Computed values

Task: estimate the PBE+U result for Mn₃Al₂VO₈ (space group C2/m).
Answer: largest single-site spin moment (m_max) 4.580 Bohr magnetons

Task: estimate the PBE result for Ga₂Al₃As₄Sb (space group R3m).
Answer: E_form -0.36 eV per atom

Task: estimate the PBEsol result for HfGe2SiO8 (space group Pm) (+0.8% biaxial strain in the (001) plane).
Answer: cell length a 4.501 Å, b lattice parameter 2.942 Å, length of lattice vector c 8.919 Å, theoretical density 6.747 g cm⁻³, mean NN distance 1.875 Å and minimum first-shell distance around Hf 2.014 Å

Q: What does PBEsol+SOC give for KNa₄AuSb₂ (space group R3̄m) (remark: doubtful: it includes the strain energy of another functional's geometry)?
A: The E_form is -0.43 eV per atom.

When AlSb (F-43m) is measured, the shear modulus is 31.9 GPa, the Young's modulus is 83 GPa (polycrystal, 298 K), the C11 is 89.4 GPa (300 K), the C12 is 44.3 GPa (300 K), the C44 is 41.55 GPa (sphalerite, 300 K, ultrasonic wave propagation) and the Poisson's ratio is 0.26 (polycrystal, 298 K).
Q: What does PET-MAD-S 1.6 (machine-learned potential) give for zinc-blende aluminum antimonide?
A: The isotropic shear modulus μ (Hill approximation) is 26.41 GPa, the E_Hill is 67.57 GPa, the C11 is 74.16 GPa, the C12 is 39.43 GPa, the C44 is 34.98 GPa and the Poisson's ratio from the Hill-averaged bulk and shear moduli is 0.279.

Task: estimate the PBEsol result for Ni4MnAl3 (space group Im-3m).
Answer: magnetization M 0.49 μB/atom

Q: What does PBE give for ScAl₃N₄ (space group Cm)?
A: The average electron effective mass is 0.32 m_0.

Task: estimate the PBEsol result for GaAlBi₂ (space group R3m).
Answer: theoretical density 6.698 g cm⁻³, mean NN distance 2.744 Å, cell length a 4.486 Å, length of lattice vector c 21.96 Å and mean bond length between the Bi site and its 4 nearest neighbours 2.747 Å

Q: What does r²SCAN give for Ga₃AlP₄ (space group Cm)?
A: The cell volume per atom is 20.3 Å³ per atom.

Q: What does CHGNet 0.3.0 (machine-learned potential) give for Pb₂FeNbO₆ (space group P4/mmm) (under biaxial strain of -2.4% in the (001) plane) (remark: not the ground state)?
A: The strain energy is 15.45 meV/atom and the average in-plane stress (tensile positive) is -8.296 GPa.

Q: What does PBEsol give for Hg3S2Se (space group P3m1)?
A: The E_form is -0.18 eV per atom.

Task: estimate the r²SCAN result for AuCu3-type LaPd₃ (under biaxial strain of -3% in the (001) plane) (remark: doubtful).
Answer: near-Fermi-level density of states (DOS, window half-width ≈ 0.2 eV) 0.232 states/eV per atom

Task: estimate the RPBE result for GeSn₅ (space group P3m1) (uniaxial strain ∥ [0001]: -4.5%, transverse dimensions constant).
Answer: near-Fermi-level density of states (DOS, window half-width ≈ 0.2 eV) 0.091 states/eV per atom, strain energy 17.37 meV/atom and axial stress under uniaxial loading (tensile positive) -3.524 GPa

Task: estimate the PBE result for Ga₂TeS (space group Ima2) (under biaxial strain of +1.5% in the (001) plane).
Answer: strain energy 1.545 meV/atom and average in-plane stress (tensile positive) 0.635 GPa

Task: estimate the PBEsol result for Ag₂CuIn (space group P3m1).
Answer: cell volume per atom 17.2 Å³ per atom

Q: What does PBE give for ErFe₄Al₈ (space group I4/mmm)?
A: The cell volume per atom is 14.5 Å³ per atom.

Task: estimate the AM05 result for CsCu₂Cl₃ (space group Cmcm) (remark: doubtful: it relaxed to a cell whose proportions differ from the given one's by over 8%).
Answer: hole conductivity effective mass (directional harmonic mean) 3.436 m_0

Q: What does SCAN give for Li2NbBiO6 (space group R-3) (+2.25% biaxial strain in the (0001) plane, other dimensions held)?
A: The hole conductivity effective mass (directional harmonic mean) is 2.351 m_0.

As measured, unstrained SiO2 (P42/mnm) has a highest zone-centre phonon of 966.2 cm⁻¹ (Raman).
Task: estimate the non-SCC DFTB (tight binding) result for high quartz (silica) (under biaxial strain of -1.6% in the (0001) plane) (remark: without LO-TO splitting).
Answer: highest Γ-point phonon frequency 1225 cm⁻¹

Task: estimate the PBE result for TaW2N3 (space group R32) (+1% biaxial strain in the (0001) plane).
Answer: near-Fermi-level density of states (DOS, window half-width ≈ 0.2 eV) 0.479 states/eV per atom, strain energy 4.354 meV/atom and average in-plane stress (tensile positive) 6.426 GPa

Task: estimate the r²SCAN result for Li₈Se₃O (space group Pm3̄m).
Answer: cell volume per atom 15.1 Å³ per atom

Q: What does PBE+D3(BJ) give for SnPtS₂Se₂ (space group Pm)?
A: The cell length a is 5.348 Å, the b lattice parameter is 3.721 Å, the length of lattice vector c is 6.405 Å, the theoretical density is 6.981 g cm⁻³, the mean NN distance is 2.482 Å and the interaxial angle β in the conventional cell is 90.91 deg.

Q: What does PW91 give for Pb₂TiHfO₆ (space group I4mm) (remark: doubtful: it includes the strain energy of another functional's geometry)?
A: The E_form is -2.42 eV per atom.

Task: estimate the LDA result for InGaN₂ (space group P3m1).
Answer: hole conductivity effective mass (directional harmonic mean) 0.195 m_0

Experimentally, ZrGeO4 (I41/a) has a highest zone-centre phonon of 802 cm⁻¹ (powder, Raman spectroscopy).
Task: estimate the SevenNet-0 (machine-learned potential) result for zirconium germanate (space group P2₁) (remark: doubtful: it relaxed to a cell whose proportions differ from the given one's by over 8%; without LO-TO splitting).
Answer: highest Γ-point phonon frequency 727 cm⁻¹

Task: estimate the LDA result for Sr₂TiNbO₆ (space group P4/mmm).
Answer: near-Fermi-level density of states (DOS, window half-width ≈ 0.2 eV) 0.196 states/eV per atom

Task: estimate the PET-OMAD-S+D3(BJ) (machine-learned potential) result for SrHgPBr (space group Pmm2) (-2% axial strain in the [001] direction).
Answer: minimum optical phonon frequency ω_min at the Γ point (imaginary modes negative) 52.72 cm⁻¹

Task: estimate the PBE result for a nanosheet of gallium trichloride (remark: doubtful).
Answer: hole conductivity effective mass (directional harmonic mean) 2.182 m_0

Q: What does SevenNet-l3i5 (machine-learned potential) give for RuTaO₄ (space group Cmmm)?
A: The minimum optical phonon frequency ω_min at the Γ point (imaginary modes negative) is 88.47 cm⁻¹.

Task: estimate the TPSS result for VSeTe (space group P3̄m1).
Answer: magnetization M 0.30 μB/atom

Task: estimate the PBEsol result for PdNiGe (space group Pmn2₁).
Answer: cell volume per atom 13.2 Å³ per atom

Q: What does PBEsol give for HfZrSi₂O₈ (space group I4̄m2) (under biaxial strain of +4.5% in the (001) plane)?
A: The out-of-plane strain ε_⊥ for the (001) orientation is -2.341 %.